First-principles data

formula; symmetry; method; remark; low-frequency dielectric constant; experiment
orthorhombic indium monoiodide; #63; RPBE; it relaxed far from the starting structure; 38.4; static permittivity 25.7
alpha-CsCl; Pm-3m; r2SCANh; -; 7.3; static permittivity 7.2 (table mostly at 300 K)
olivine-type beryllium aluminium oxide; -; PBE0; -; 8.8; static permittivity 8.93 (chrysoberyl)
HgSb4S8; C2/c; DFT (PBE); -; 111.0; static permittivity 27 (livingstonite, single crystal, in the basal plane, 295 K, at microwave frequency, natural crystal, microwave dielectric spectroscopy)
LiBaF3; Pm-3m; HSEsol; -; 13.7; static permittivity 11.71 (cubic)
B1 lead monotelluride; -; DFT (LDA); -; 193.0; static permittivity 425 (rock-salt)
monoclinic CaCuP2O7; #14; PBE0; -; 7.8; static permittivity 9.8 (monoclinic, ceramic, LCR meter)
calcite-type magnesium carbonate; -; r2SCAN+D4; -; 6.5; static permittivity 8.1 (291 K, at 200 kHz)
orthorhombic bismuth sulphide; -; PBE0; -; 59.3; static permittivity 100 (single crystal)
BeTe; F-43m; r2SCANh; -; 8.0; -
monoclinic sodium aluminum hexafluoride; #14; r2SCAN+D4; -; 6.0; static permittivity 8.13 (cryolite)
orthorhombic barium magnesium tetrafluoride; #36; RPBE; -; 13.9; BaMgF4 (Cmc21): static permittivity 10 (film)
ferroelectric LiNbO3; R3c; revPBE; -; 34.7; static permittivity 28 (single crystal, 298 K, component along modulating field)
cubic dimagnesium silicide; -; HSEsol; -; 20.2; static permittivity 18.8
monoclinic Li2SO4·H2O; #4; hybrid DFT (HSE06); -; 5.0; static permittivity 6.5 (298 K, component eps33)
seligmannite PbCuAsS3; -; hybrid DFT (HSE06); -; 16.9; static permittivity 40 (seligmannite, 295 K, at 2 GHz)
tetragonal calcium wolframate; #88; revPBE+D3; -; 11.1; static permittivity 10 (ceramic, microwave frequency)
tetragonal cadmium diphosphide; -; r2SCAN+rVV10; -; 10.6; -
rock-salt rubidium chloride; #225; r2SCAN+D4; -; 4.7; static permittivity 4.92 (298 K)
ZrSiO4; I41/amd; HSE06+D3; -; 11.6; static permittivity 12 (zircon, ceramic, approximate value)
distorted inverse spinel lithium copper vanadate; -; hybrid DFT (HSE06); -; 14.5; static permittivity 7.4 (single crystal, along a, 2 K, linear background of quasi-static polarisation loops)
cubic barium zinc tungstate; #225; hybrid DFT (HSE06); -; 36.5; static permittivity 28.1 (ceramic, at 8 GHz, sintered at 1340 C)
Ba2TiGe2O8; Cmm2; DFT (r2SCAN); -; 22.3; -
tetragonal zinc(II) fluoride; -; HSEsol; -; 7.4; -
Ruddlesden-Popper Sr2TiO4; I4/mmm; DFT (r2SCAN); -; 61.9; static permittivity 37 (ceramic, microwave frequency)
orthorhombic lead hafnium oxide; #55; B3LYP; -; 112.0; static permittivity 120 (powder, dielectric measurement at room temperature)
zircon-type yttrium vanadate; -; HSEsol; -; 10.8; static permittivity 11.03 (polycrystal, microwave TE01δ resonator)
orthoferrite YFO; -; PBE0; -; 26.4; -
rock-salt lithium bromide; -; r2SCAN0; -; 14.4; static permittivity 13.2 (single crystal, 293 K, at 1 kHz)
magnesium monoxide; -; B3LYP; -; 10.7; static permittivity 9.8 (periclase)
rhombohedral potassium iodate; #160; revPBE; it relaxed far from the starting structure; 8.5; KIO3 (P1): static permittivity 16.9 (at 2 MHz)
TbPO4; I41/amd; B3LYP; -; 8.6; static permittivity 8.5 (ceramic, microwave frequency)